With DFT-PBEsol, we obtain for ordered IrRhZnAl$_{0.75}$In$_{0.25}$ (space group P$\bar{4}$2m, No. 111) (remark: doubtful) an average DOS within approximately ±0.4 eV of the Fermi level of 0.329 states/eV per atom.
Calculations on Ba replacing Sr in Sr$_3$FeN$_3$ (space group P6$_3$/m, No. 176) (1 in 12) with MACE-MPA-0 (machine-learned potential) yield a substitutional energy of 0.5 eV.
With DFT-HSE06, we obtain for Br substituting for S (next to 1 Pb, 3 Rb and 2 Th) in Rb2ThPbS4 (space group P2/m) (6.25% Br) (remark: doubtful: a hybrid seldom loses a moment, so this one has probably kept a false state from its start) a calculated largest energy gap near the Fermi level of 2.429 eV, a calculated gap between the highest occupied and lowest unoccupied levels of 0.000 eV, a net μ$_{spin}$ per cell of 0.000 Bohr magnetons and a maximum site-projected spin moment of 0.000 Bohr magnetons.
With DFT-HSE06, we obtain for a (10$\bar{1}$1) thin film of Cr$_2$Pd$_2$C (about 7 Å thick (on the ordered crystal's own axes), with Fe for the outermost Cr) an average DOS within approximately ±0.2 eV of the Fermi level of 0.365 states/eV per atom, a near-E$_F$ spin polarization of 12.92 % and a maximum site-projected spin moment of 2.959 Bohr magnetons.
With DFT-HSE06, we obtain for Mg$_3$Ga$_2$SnO$_8$ (space group Cm, No. 8) a lattice parameter a of 16.96 Å, a unit cell dimension b of 3.270 Å and a length of lattice vector c of 5.657 Å.
Calculations on Y replacing Cr in TiCr$_2$ (space group Fd$\bar{3}$m, No. 227) (1 in 16) with optB88-vdW (remark: doubtful: it includes the strain energy of another functional's geometry) yield a substitutional energy of 3.5 eV.
With DFT-HSE06, we obtain for a neutral vacancy on the Al sublattice (14-fold site) in CaFe$_4$Al$_8$ (space group C2/m, No. 12) (26-atom cell, from the pure elements) (remark: doubtful: it includes the strain energy of another functional's geometry) a formation energy E$_f$ of 2.0 eV.
Calculations on Br substituting for S (next to 1 Pt and 2 Sn) in Sn2PtS6 (space group C2/m) (1 in 18) with r²SCAN+D3(BJ) yield a substitutional energy of 0.6 eV.
Calculations on AuSbS$_2$ (space group P$\bar{1}$, No. 2) with PET-MAD-S 1.6 (machine-learned potential) yield a volume of 27 Å^3/atom.
Calculations on BaGeAsP (space group I2$_1$2$_1$2$_1$, No. 24) with DFT-PBEsol yield an aggregate shear-wave velocity V$_S$ of 2.038 km/s and an elastic-constant Debye temperature T$_D$ of 227.6 K.
Calculations on the ZrTaSi (100) surface (space group P4/nmm, No. 129) (3.8 Å film) with DFT-r2SCAN yield a surface energy of 2.5 J m-2.
With r²SCAN+rVV10, we obtain for Be replacing P (site 1 of 4) in β-zinc diphosphide (1 in 32) (remark: doubtful) a substitutional energy of 1.7 eV.
Calculations on the neutral vacancy (site 1 of 4) in sulfur (S) (space group P2$_1$2$_1$2$_1$, No. 19) (32-atom cell, from the pure elements) with rev-vdW-DF2 yield a formation energy E$_f$ of 0.2 eV.
With DFT-PBEsol, we obtain for the (11-20) surface of SnHgS2 (space group P-3m1) (10.9 Å film) a surface energy of 0.3 J m-2.
With PBEsol+DMFT, we obtain for a neutral Br vacancy (site 1 of 2) in CsCuBr3 (space group I4/mmm) (30-atom cell) a largest lasting magnetic moment of any d shell in the paramagnetic regime of 0.041 Bohr magnetons and an instantaneous d-shell moment (maximum over sites) of 0.395 Bohr magnetons.
Calculations on As replacing Se in a sheet of vanadium diselenide (VSe$_2$) (1 in 24) with DFT (LDA) (remark: doubtful: the moment doesn't fit the electron count, so bands are partly filled on this k-mesh) yield a net μ$_{spin}$ per cell of 6.662 Bohr magnetons and a maximum site-projected spin moment of 0.610 Bohr magnetons.
With HISS, we obtain for a two-dimensional crystal of ordered Zr$_{0.5}$Ti$_{0.5}$I$_2$ (remark: doubtful) an IP of 4.6 eV.
Calculations on a neutral He interstitial in Cu6InO8Cl (space group Fm-3m) (32-atom cell, from the pure elements) with DFT-PBEsol yield a formation energy E$_f$ of 0.9 eV.
Experiment gives Fe4As2O11 (P-1) an ordered moment of 3.34 μB (for Fe, neutron powder diffraction). Calculations on angelellite (Fe$_4$As$_2$O$_{11}$) with TM (remark: not the ground state) yield a maximum site-projected spin moment of 4.038 Bohr magnetons.
With DFT-PBEsol, we obtain for the (001) face of plutonium arsenide (PuAs) (space group Fm$\bar{3}$m, No. 225) (11.5 Å film) a surface energy of 1.0 J m-2.
With PET-MAD-S 1.6 (machine-learned potential), we obtain for Hf$_2$TiMoSi$_2$ (space group P2$_1$/m, No. 11) (remark: without LO-TO splitting) a highest-frequency Γ mode without LO–TO splitting of 384 cm⁻¹.
With optPBE-vdW, we obtain for Hf substituting for Zr in LaZrSi (space group P4/nmm) (1 in 8) an average DOS within approximately ±0.4 eV of the Fermi level of 1.196 states/eV per atom.
Calculations on a neutral Mo-on-N antisite in ZrMo3C2N2 (space group C2/m) (32-atom cell, from the pure elements) with DFT-PBEsol yield a formation energy E$_f$ of 8.1 eV.
With HSEsol, we obtain for the CaMgCu (100) surface (space group Pbcm, No. 57) (11.4 Å film) a calculated E$_{gap}$ of 0.0 eV.